Calculated properties

gamma-brass Ag$_{5}$Zn$_{8}$, uniaxial [111] strain of +3%, laterally clamped
functional: CHGNet 0.3.0 (machine-learned potential)
strain-induced change in total energy: 3.818 meV per atom
stress along the uniaxial loading direction (positive for tension): 2.309 GPa

WSiC2 (P63mc), -4.5% uniaxial strain along [0001]
functional: GGA-PBE
lattice parameter along the a axis: 3.145 Å
c-axis length: 10.78 Å
calculated density: 8.489 g cm⁻³
average nearest-neighbor distance: 1.925 Å
minimum first-shell distance around Si: 1.885 Å
maximum first-shell bond length around silicon: 1.901 Å

ordered Sc$_{0.5}$In$_{0.5}$N (P4/nmm)
functional: HSE03
calculated direct gap E$_{g}$,dir: 1.498 eV

Ta$_{2}$NiS$_{5}$, nanosheet
functional: HSE
calculated energy gap: 0.27 eV

CsKH$_{6}$PbO$_{6}$ (R3)
functional: r²SCAN
remark: doubtful
c-axis length: 12.87 Å

β-tridymite SiO$_{2}$
functional: PET-OMAD-S (machine-learned potential)
remark: without LO-TO splitting
maximum zone-center phonon frequency (no LO-TO splitting): 1238 cm^-1
measured: SiO2 (rutile (stishovite), P42/mnm): highest zone-centre phonon = 967 cm⁻¹ (Raman scattering)

WCrS2Se2 (P3m1), -1% biaxial strain in the (0001) plane
functional: GGA-PBE
calculated direct gap E$_{g}$,dir: 0.635 eV

ordered K$_{0.5}$Rb$_{0.5}$BiF$_{4}$ (P2/m)
functional: WC
remark: doubtful
directionally averaged hole effective mass (harmonic mean): 2.886 m_e

Ca$_{3}$SbPO$_{8}$ (R3m), with the lattice vectors of Ca$_{3}$AsPO$_{8}$
functional: GGA-PBE
electron effective mass: 0.45 m_e

LaYSc$_{2}$O$_{6}$ (Cm)
functional: r²SCAN
directionally averaged hole effective mass (harmonic mean): 2.263 m_e

Fe$_{2}$Co$_{3}$Ni$_{3}$ (Pmmm)
functional: GGA-PBEsol
density of electronic states g(E) within roughly 0.2 eV on either side of the Fermi level: 0.853 states/eV per atom
spin polarisation in the vicinity of the Fermi level: -55.02 %
maximum atom-resolved spin moment: 2.647 Bohr magnetons

Mn3AgN (P-4m2)
functional: GGA-PBEsol
cell volume per atom: 11.6 Å³ per atom
measured: Mn3AgN (Pm-3m): volume = 12.99 Å³/atom (diffraction)

HfSiO4 (I41/amd)
functional: GGA-PBE
static dielectric constant: 12.5
measured: static permittivity = 9.71 (powder, LCR meter at 1 MHz)

HgBe$_{3}$S$_{4}$ (Cm)
functional: SevenNet-0 (machine-learned potential)
cell volume per atom: 17.4 Å³ per atom

Cs2NiO2 (I4/mmm), -2.4% biaxial strain in the (001) plane
functional: HSEsol
net spin moment: 0.40 μB/atom

Cs$_{4}$ZnCl$_{6}$ (Im$\bar{3}$m), -3% axial strain in the [001] direction
functional: PET-OMat-S (machine-learned potential)
cell volume per atom: 43.0 Å³ per atom

VOCl (Pmmn), (001)-plane biaxial strain: +2.25%
functional: rev-vdW-DF2
net spin moment: 0.67 μB/atom

BaSrHfNbO$_{6}$ (F$\bar{4}$3m)
functional: MACE-MPA-0 (machine-learned potential)
cell volume per atom: 14.3 Å³ per atom

Ag3CuCo2Sn2 (P-4m2)
functional: PET-OMat-S (machine-learned potential)
cell volume per atom: 16.2 Å³ per atom

thortveitite-type In$_{2}$Ge$_{2}$O$_{7}$ (C2/m)
functional: GGA-PBE
electron effective mass: 0.23 m_e

WTi$_{3}$Si$_{2}$Ge$_{2}$ (Pm), (001)-plane biaxial strain: -3.6%
functional: GGA-PBEsol
strain-induced change in total energy: 34.17 meV per atom
mean in-plane stress (negative in compression): -10.48 GPa

NbSn2 (Fddd)
functional: DFT-LDA
density of electronic states g(E) within roughly 0.4 eV on either side of the Fermi level: 0.518 states/eV per atom

tetragonal PbTiO$_{3}$
functional: vdW-DF
remark: doubtful: it relaxed to a cell whose proportions differ from the given one's by over 8%; without LO-TO splitting
maximum zone-center phonon frequency (no LO-TO splitting): 738 cm^-1
measured: highest zone-centre phonon = 794 cm⁻¹ (tetragonal, single crystal, A1(LO3) mode, Raman)

LiGaVS$_{4}$ (Imma), (100)-plane biaxial strain: +3%
functional: GGA-PBEsol
lattice parameter along the a axis: 6.485 Å
b-axis length: 7.414 Å
c-axis length: 10.73 Å
calculated density: 3.295 g cm⁻³
average nearest-neighbor distance: 2.388 Å
minimum first-shell distance around S: 2.368 Å

TiCo$_{2}$Hg (Fm$\bar{3}$m), with the lattice vectors of TiCo$_{2}$Sn
functional: GGA-PBE
remark: doubtful
density of electronic states g(E) within roughly 0.2 eV on either side of the Fermi level: 0.418 states/eV per atom

WMoO5 (Amm2)
functional: GGA-PBEsol
remark: doubtful
c-axis length: 12.99 Å

ordered MgBr$_{1.5}$I$_{0.5}$ (P$\bar{6}$m2)
functional: DFT-LDA
lowest optical phonon frequency at Γ (imaginary shown as negative): 25.33 cm^-1

ordered CdS$_{0.4}$Se$_{0.2}$Te$_{0.4}$ (I$\bar{4}$m2), -1.2% axial strain in the [001] direction
functional: GGA-PBE
cell volume per atom: 30.6 Å³ per atom

Ta3NbO10 (Pm), +3% shear strain between [100] and [001]
functional: GGA-PBE
remark: doubtful: the differences between the cells may be largely numerical noise or rounding
directionally averaged hole effective mass (harmonic mean): 2.168 m_e

GaAlSe$_{3}$ (Imma)
functional: PET-OMat-S (machine-learned potential)
E$_{form}$: -0.48 eV/atom

ordered CdSe$_{0.2}$Te$_{0.8}$ (I4/mmm), -1% axial strain in the [110] direction
functional: GGA-PBEsol
cell volume per atom: 26.0 Å³ per atom

Hf$_{3}$CN$_{2}$ (Cmcm)
functional: vdW-DF-cx
remark: doubtful: it includes the strain energy of another functional's geometry
E$_{form}$: -1.75 eV/atom